First-principles data

We ran r2SCAN on Zr7Ca2O16 in P1, No. 1 and found that its incompressibility is 185 GPa. Experiment gives Mo2B (I4/mcm) a bulk modulus of 310 GPa (powder, XRD in a diamond anvil cell to 40 GPa). We ran r2SCAN on tetragonal Mo2B and found that its incompressibility is 305 GPa.